Ca3SeC3 [Cmmm], +1.5% uniaxial strain along [010] by DFT-HSE06 → calculated smallest valence-to-conduction band gap at the same k-point 1.066 eV, total energy per atom referenced to zero strain 2.391 meV atom⁻¹, axial stress under uniaxial loading (tensile positive) 2.399 GPa
Nd3SiN [Pm-3m] by PBEsol+U+SOC → average DOS within approximately ±0.2 eV of the Fermi level 0.567 states/eV per atom, maximum local spin moment 2.916 μB, largest single-atom μ_orb (magnitude) 1.946 μB
LaPt2CuSi2 [P-3m1] by HISS → average DOS within approximately ±0.2 eV of the Fermi level 0.368 states/eV per atom
Hg2Cl3I [Pmm2] by rVV10 → highest Gamma-point phonon wavenumber of the calculated cell 251.9 1/cm
MoCu4 [R-3m] by DFT-r2SCAN → mass per unit volume 9.269 g/cc, mean NN distance 2.541 Å, lattice parameter along the a axis 2.613 Å, c 31.83 Å, ⟨d⟩ from the Cu site to its 12 NNs 2.594 Å
InTi2C [R3m] by DFT-PBEsol → average DOS within approximately ±0.2 eV of the Fermi level 0.322 states/eV per atom, ⟨v_F⟩ 4.281 10⁵ m/s
Sc3Ir2Zn [P4/mmm] by PET-OMAD-S (machine-learned potential) → E_form -0.82 eV atom⁻¹
Li2YRhO4 [P2/m], on the lattice of Li2ScRhO4 by M06-HF → calculated smallest valence-to-conduction band gap at the same k-point 11.52 eV
GaAlN2 [R3m] by DFT-r2SCAN → lattice parameter along the a axis 3.135 Å, c 30.73 Å, mass per unit volume 4.749 g/cc, mean NN distance 1.907 Å, shortest N–X distance (X in the first shell) 1.883 Å, first-shell N bond distance (max.) 1.958 Å
Pt3TeS3Se2 [P3m1] by r²SCAN+rVV10+SOC → E_form -0.43 eV atom⁻¹
KLaO2 [R-3m] by PET-OMAD-S (machine-learned potential) → volume 18.0 Å³/atom [measured: volume = 18.49 Å³/atom (diffraction)]
Gd2Mn2Si5Ge [Amm2] by DFT-HSE06 → calculated energy band gap 0.00 eV